r²SCAN gives a substitutional F impurity at the O site (FO) in alpha-PbO2-type tin dioxide (No. 60) (dopant: F, 6.25%) a computed max. energy gap near EF of 1.535 eV and a computed occupied-unoccupied gap of 0.000 eV. Measurements on SnO2 (Pbcn) find a band gap of 3.74 eV (film, optical transmission).